LaPdGa<sub>2</sub>Si (space group #44); SevenNet-0 (machine-learned potential); volume 19.5 Å³/atom
K<sub>2</sub>FeRuO<sub>6</sub> (space group #225), superlattice with 1/1 periodicity; DFT-r2SCAN (remark: doubtful); volume 11.9 Å³/atom
MgLaGa<sub>4</sub> (space group #216); DFT-PBEsol; volume 20.1 Å³/atom
Cd3Zn3SeSTe4 (space group P1), 2 + 2 superlattice; DFT-r2SCAN; volume 29.0 Å³/atom
CaMg<sub>2</sub>Sb<sub>2</sub> (space group #139); DFT-HSE06; volume 28.0 Å³/atom; vs experiment: CaMg2Sb2 (P-3m1): volume = 28.51 Å³/atom (diffraction)
Fe<sub>6</sub>RuIr (space group #187), superlattice with 1/1 periodicity; SevenNet-0 (machine-learned potential); volume 12.0 Å³/atom
Ti<sub>2</sub>SeS (space group #187), superlattice with 1/1 periodicity; TM; volume 15.7 Å³/atom
HfPdSi (space group Pnma); DFT-PBEsol; volume 15.8 Å³/atom; vs experiment: volume = 16.05 Å³/atom (diffraction)